Computed values

formula	symmetry	system	theory	remark	result	expt.
21R-SiC	R3m	Al substituting for Si (site 6 of 7), 14.3% Al	PBE	-	lattice constant a 3.101 Å; lattice parameter c 54.16 Å; mean dopant-site bond length (CN = 4) 2.002 Å; ΔV/V (per-atom volumes) 2.326 %	-
ferroelectric lithium niobate	-	(11-20) surface plane, 7.7 Å film	PBE	-	ionization energy 7.15 eV	-
SnHfGe2	R3m	Ga_Hf defect, 1 in 7	PBE	-	density of states within about 0.4 eV of the Fermi energy 0.345 states/eV per atom	-
indium fluoride (InF3)	R-3c	Sn_In defect, 1 in 8	PBE+D3(BJ)	doubtful: it includes the strain energy of another functional's geometry	energy of substitution 1.03 eV	-
BiSbSe3	R3m	Ge_Sb defect, 1 in 7	SCAN	doubtful: the moment doesn't fit the electron count, so bands are partly filled on this k-mesh	total spin magnetic moment of the cell 0.631 μ_B; maximum local spin moment 0.061 μ_B	-
tin disulfide (SnS2)	I-42d	(1 1 0) surface plane, 12.2 Å film	HSE06@PBE	-	theoretical minimum direct band gap 2.582 eV	bulk SnS2 (CdI2 type (C6), P-3m1): smallest direct gap 2.88 eV (direct transition, optical absorption)
AuCoAs2	P-3m1	(11-20) surface, 3.8 Å film	r2SCAN	doubtful: it includes the strain energy of another functional's geometry	surface energy γ 0.46 J/m2	-
V2WMoS8	Pmm2	-	PBE+D3(BJ)	-	lattice constant a 3.144 Å; unit-cell parameter b 11.79 Å; lattice parameter c 5.451 Å; mass density 5.243 g/cc; average nearest-neighbor distance 2.354 Å; mean bond length at the V site for 6-fold coordination 2.347 Å	-
tin(IV) fluoride (SnF4)	I4/mmm	sheet, 4 layers	r²SCAN+D3(BJ)	-	average nearest-neighbor distance 1.944 Å; height difference Δz between the highest and lowest atoms 15.40 Å; mean interlayer distance 3.889 Å	-
PbCdSeTe	R3m	-	PBE	-	mean atomic volume 29.3 A^3/atom	-
Cu2HfP2	P-3m1	-	WC	-	density of states within about 0.4 eV of the Fermi energy 0.149 states/eV per atom	-
vacancy-ordered double perovskite cesium hexabromoplatinate	Fm-3m	(1 1 0) surface plane, 3.8 Å film	BLYP	doubtful: it includes the strain energy of another functional's geometry	surface energy γ 0.05 J/m2	-
Ta2NbGe6	C222	(0 0 1) surface plane, 6.8 Å film	LDA	-	density of states within about 0.2 eV of the Fermi energy 0.965 states/eV per atom	-
TiNiGe2	Pmn2_1	(1 0 0) surface plane, 3.9 Å film	PET-OMat-S (machine-learned potential)	-	surface energy γ 1.04 J/m2	-
Mg4SnSiO8	F-43m	-	RPBE	-	average electron effective mass 0.35 m0	-
Ca6AuMg	C2/m	-	PET-OMAD-S (machine-learned potential)	-	E_form -0.16 eV/atom	-
HfSn2GeO8	P2/m	-	PBEsol	-	directionally averaged hole effective mass (harmonic mean) 1.613 m0; arithmetic mean of the Voigt and Reuss shear moduli 99.87 GPa; E_VRH 258.5 GPa; isotropic Poisson ratio (VRH) 0.294; v_L (polycrystal) 6.807 km/s; speed of sound (shear waves, polycrystal) 3.675 km/s	-
CdSiH6	R-3	V_Si^{0} defect, 32-atom cell, from the pure elements	PBE	doubtful	defect formation enthalpy ΔH_f 5.22 eV	-
B3AlN4	P3m1	(11-20) surface plane, 5.4 Å film	HSE06@PBE	-	ionization energy 6.38 eV	-
tin dioxide (SnO2)	P3_121	(0001) surface plane, 8.5 Å film	r2SCAN	-	ionization energy 7.72 eV	SnO2 (rutile, P42/mnm): ionisation energy 8.5 eV
SnPbGe2	P3m1	(11-20) surface plane, 6.7 Å film	PBE	-	average nearest-neighbor distance 2.741 Å; geometric slab thickness excluding atomic radii 5.236 Å; smallest interatomic separation 2.708 Å	-
Pb2SnSe2Te	C2/m	Na substituting for Sn, 1 in 5	r2SCAN	doubtful	energy of substitution -1.44 eV	-
Ta3MoSe8	Cm	-	LDA	-	density of states within about 0.4 eV of the Fermi energy 0.602 states/eV per atom	-
In2O3	P21/m	-	r2SCAN	-	mean atomic volume 12.2 A^3/atom	In2O3 (R-3c): volume 12.61 Å³/atom (diffraction)
W2Mo	Fmmm	(0 1 0) surface plane, 6.7 Å film	PBEsol	-	density of states within about 0.2 eV of the Fermi energy 0.973 states/eV per atom	-
SnHfO3	R-3	sheet, 2 layers	r²SCAN+rVV10	-	theoretical E_g 2.72 eV	-
CoNiO4	P2/m	sheet, 3 layers	PBEsol	-	density of states within about 0.2 eV of the Fermi energy 0.494 states/eV per atom; spin polarisation of the electronic states near the Fermi level -75.43 %; maximum local spin moment 0.737 μ_B	-
demicheleite-(I) (bismuth sulfoiodide)	-	(0 1 0) surface plane, 6.2 Å film	HSE06@PBE	-	theoretical E_g 2.16 eV	bulk BiSI (Pnma): band gap 1.5 eV (powder, room-temperature diffuse reflectance)
MnRu3	P6_3/mmc	V_Mn^{0} defect, 24-atom cell, Mn-rich	PBEsol	-	defect formation enthalpy ΔH_f 2.85 eV	-
ZrTe2	P-3m1	under +1.5% of biaxial strain in the (0001) plane	LDA	-	density of states within about 0.4 eV of the Fermi energy 0.340 states/eV per atom	-
ordered Ge0.5Si0.5O2	C222_1	(1 1 0) surface plane, 15.2 Å film	PBE	-	CBM depth below vacuum 4.30 eV	-
ordered Si0.75Ge0.25O2	P3	-	AM05	-	average electron effective mass 0.66 m0	-